## V2Pt (Fmmm)
GGA-PBEsol results
energy of formation: -0.35 eV per atom

## Cu2GaAlO4 (Pnnm)
GGA-PBEsol results
bulk modulus: 175 GPa

## MgCd2Zn2S5 (Imm2)
GGA-PBEsol results
static permittivity: 8.9

## strontium gallate (Pnma)
MACE-MPA-0 (machine-learned potential) results
volume: 11.4 Å³ per atom
experiment: SrGa2O4 (P21/c): volume 14.42 Å³/atom (diffraction)

## WCo (Pmma)
HSE06 hybrid DFT results
volume: 12.7 Å³ per atom

## Al3BP4 (Amm2), on the lattice of Ga3BP4
HISS results
theoretical smallest direct gap: 2.157 eV

## AuCoS2 (R-3m)
r2SCAN meta-GGA results
remark: doubtful
mean electron mass: 0.51 electron masses

## scandium dioxide (P-1), under uniaxial strain of +3% in the [001] direction, other dimensions fixed
r2SCAN+D3(BJ) results
density of states within about 0.2 eV of the Fermi level: 0.314 states/eV per atom
energy relative to the unstrained cell: 6.603 meV/atom
uniaxial stress, positive in tension: 6.227 GPa

## DyWO4 (Cmmm)
GGA-PBEsol results
volume: 12.9 Å³ per atom

## FrCuO2 (Cmcm)
r2SCAN meta-GGA results
volume: 23.0 Å³ per atom

## NbWIrCu (Pmm2)
PET-OMat-S (machine-learned potential) results
volume: 15.2 Å³ per atom

## Ba3SrZnAu (Pmm2)
r2SCAN meta-GGA results
remark: doubtful: the cell and its end members may not have kept one structure
energy of mixing from Sr4ZnAu and Ba4ZnAu in the P4/mmm structure: 0.062 meV/atom

## spinel magnesium orthogermanate, +1.2% axial strain in the [001] direction
GGA-PBEsol results
energy relative to the unstrained cell: 0.812 meV/atom
uniaxial stress, positive in tension: 2.529 GPa

## Ca3AlGa2Si2TaO14 (C2)
HSE06 hybrid DFT results
mean distance from Ga to its 4 nearest neighbours: 1.844 Å
mean distance from Al to its 4 nearest neighbours: 1.771 Å

## NaIn2I3 (Immm)
DFT-LDA results
transverse speed of sound in a polycrystal: 1.120 km/s
elastic Debye temperature: 114.4 K

## In2Al2N3Sb (Pmm2)
TM results
energy of formation: -0.34 eV per atom